Simulation summary

## Hf2S2Se4Ta in #156
DFT-LDA results
density of states within about 0.2 eV of the Fermi energy: 0.315 states/eV per atom

## ZnLa3O (zinc lanthanum oxide) in #221
DFT (PBEsol) results
ΔEf: -1.28 eV atom⁻¹

## intermetallic Hf2Au2InGa in #115
mBJ results
calculated band gap Eg: 0.54 eV

## AgLa in Pm-3m
DFT (PBEsol) results
incompressibility: 57 GPa
measured: bulk modulus 48.9 GPa (270 K, from measured elastic constants)